Q: What does PBEsol give for rhombohedral BaSb₂B₂O₇ (space group R32, no. 155)?
A: The formation energy from the elements is -2.17 eV/atom.

Q: What does r2SCAN give for hexagonal LiBaAs (space group P6₃/mmc, no. 194)?
A: The mean κ_lat (T = 300 K) is 2.558 W/mK, the κ_L perpendicular to c at 300 K is 2.578 W/mK, the lattice thermal conductivity in the c direction at 300 K is 2.520 W/mK and the orientation-averaged phonon thermal conductivity at 300 K for isotopically pure material is 2.579 W/mK.

Q: What does PBEsol+DMFT give for trigonal TiSnS₄ (space group P3m1, no. 156) (-1% equibiaxial strain in (0001))?
A: The largest paramagnetic-state d-shell local moment at long times is 0.000 μB and the largest instantaneous d-shell magnetic moment is 1.426 μB.

Task: estimate the BEEF-vdW result for orthorhombic RhAl₂ (space group Cmcm, no. 63).
Answer: density of states within about 0.2 eV of the Fermi energy 0.295 states/eV per atom

Q: What does r2SCAN+D3(BJ)-ATM give for tetragonal ordered Sr₀.₅Ca₀.₅O (space group P4/mmm, no. 123)?
A: The calculated direct band gap is 3.852 eV.

Q: What does PET-OMat-S (machine-learned potential) give for tetragonal Zr₄PdPt (space group P4/mmm, no. 123)?
A: The G_H is 44.78 GPa, the VRH-averaged elastic modulus E is 120.1 GPa, the elastic constant C11 is 194.6 GPa, the elastic constant C12 is 108.3 GPa, the elastic constant C13 is 100.7 GPa and the elastic constant C33 is 141.4 GPa.

Q: What does PBEsol give for MoPt2-type VPt2 (space group Immm)?
A: The density of states within about 0.2 eV of the Fermi energy is 0.682 states/eV per atom and the average Fermi velocity is 4.666 10⁵ m/s.

Q: What does PBEsol give for tetragonal VCo₃Al₂ (space group P4/mmm, no. 123) (uniaxially strained by -1.2% along [001])?
A: The density of states within about 0.2 eV of the Fermi energy is 0.758 states/eV per atom, the spin polarization P close to the Fermi level is 68.19 %, the maximum spin magnetic moment on a single atom is 0.691 μB, the strain energy is 0.936 meV atom⁻¹ and the uniaxial tensile stress (negative in compression) is -1.905 GPa.

Task: estimate the LDA result for tetragonal LaNiSi (space group I4₁md, no. 109).
Answer: volume per atom 19.3 Å³/atom

Task: estimate the HISS result for TaRuFeZn (space group Imm2).
Answer: magnetic moment per atom 0.28 Bohr magnetons per atom

Q: What does MS-PBEl give for β-MoGe2 (space group I4/mmm)?
A: The volume per atom is 15.0 Å³/atom.
Measurements on MoGe2 (Pnma) find a volume of 15.65 Å³/atom (diffraction).

Task: estimate the HSE06 result for cubic AgAlSn (space group F-43m, no. 216).
Answer: formation energy from the elements 0.10 eV/atom